Computed values

* GeSe2Sn (space group Pmc21), 2D sheet, 1-layer-thick film: PBE (remark: doubtful) electron affinity χ 3.69 eV
* gallium selenide (GaSe), neutral Se monovacancy (V_{Se}) in a sheet, biaxial strain ε∥ = +2%, cell size 36 atoms: r2SCAN electron affinity χ 4.70 eV
* zinc-blende GeSi (space group F-43m), (110) surface, H-capped slab of thickness 3.9 Å: HSE06@PBE electron affinity χ 2.50 eV
* Sn3Ge5S4Se4 (space group Pm), sheet, 2 layers: PBE0@PBE (remark: doubtful) electron affinity χ 3.77 eV
* C4CaMg (space group Cm), (010) surface, 7.4 Å thin film: PBEsol+D3 electron affinity χ 3.30 eV
* S2Se3Zn5 (space group I-4m2), (100) surface, 8.0 Å thin film: PBE electron affinity χ 3.82 eV
* wurtzite gallium nitride, (10-10) surface, 11.2 Å thin film: r2SCAN electron affinity χ 4.08 eV; vs observed: electron affinity = 4.06 eV ((10-10) face, scanning tunnelling spectroscopy in vacuum)
* bismuth disulfide (BiS2) (space group C2/m), (001) surface, 22.0 Å thin film: PBE0@PBE electron affinity χ 3.29 eV
* GaPSZn (space group R3m), (11-20) surface, 3.8 Å thin film: PBE electron affinity χ 3.30 eV
* wurtzite zinc sulphide (space group P63mc), (11-20) surface, 5.8 Å thin film: HSE06@PBE electron affinity χ 3.12 eV; vs observed: ZnS (cubic, F-43m): electron affinity = 3.9 eV (298 K)
* open-framework silicon (Si24) (space group Cmcm), (001) surface, H-capped slab of thickness 19.0 Å: HSE06 electron affinity χ 3.60 eV
* B3 magnesium oxide, (110) surface, 4.9 Å thin film: PBEsol electron affinity χ 2.78 eV; vs observed: MgO (Fm-3m): electron affinity = 1 eV
* C5Pb2Si3 (space group C2), (100) surface, 3.7 Å thin film: HSE06@PBE electron affinity χ 3.45 eV
* AsGaInSb (space group P3m1), (11-20) surface, 8.7 Å thin film: PBEsol electron affinity χ 4.00 eV
* AlAs2Ga4InP4 (space group Cm), (010) surface, 11.9 Å thin film: HSE06@PBE electron affinity χ 4.13 eV
* Al3AsN2 (space group Imm2), (100) surface, 9.9 Å thin film: PBEsol electron affinity χ 3.93 eV
* Bi2Sb2SeTe5 (space group Cm), 2D sheet, 1-layer-thick film: PBE+D3(BJ) (remark: doubtful) electron affinity χ 4.47 eV
* Sb2Se2Te (space group R3m), 2D sheet, 3L: PBE+D2 (remark: doubtful) electron affinity χ 5.30 eV
* Mg3SSeTe (space group P3m1), (11-20) surface, 8.6 Å thin film: PBEsol electron affinity χ 3.59 eV
* HfSiO4 (space group I-4m2), (100) surface, 7.5 Å film: PBE electron affinity χ 2.79 eV
* double perovskite BYNO, (110) surface, 11.9 Å thin film: PBEsol electron affinity χ 2.61 eV
* B2CS (space group R3m), (11-20) surface, 8.7 Å thin film: WC electron affinity χ 4.20 eV
* wurtzite aluminum phosphide, (10-10) surface, 13.3 Å thin film: PBE+D3 electron affinity χ 3.93 eV
* rock-salt lithium chloride, (110) surface, 8.9 Å thin film: HSE06@PBE electron affinity χ 1.37 eV
* Al2As2In3P3 (space group Cm), (010) surface, 6.1 Å thin film: HSE06@PBE electron affinity χ 4.53 eV
* wurtzite indium phosphide, (10-10) surface, 7.3 Å thin film: HSE06@PBE electron affinity χ 3.86 eV; vs observed: InP (cubic, F-43m): electron affinity = 4.4 eV
* GeTiO3, sheet: PBE electron affinity χ 3.89 eV
* As6GaIn5 (space group Cm), (010) surface, 6.5 Å thin film: PBE electron affinity χ 4.29 eV
* hafnium titanate (HfTiO4) (space group P2/c), (001) surface, 7.7 Å thin film: PBE electron affinity χ 3.72 eV
* O4PbSn3 (space group Pmm2), 2D sheet, 2L: revPBE+D3(BJ) (remark: doubtful) electron affinity χ 3.50 eV
* ClCsITl (space group P4mm), (110) surface, 6.8 Å thin film: r2SCAN electron affinity χ 1.31 eV
* chalcopyrite silver thiogallate, (110) surface, 7.9 Å thin film: HSE06@PBE electron affinity χ 3.88 eV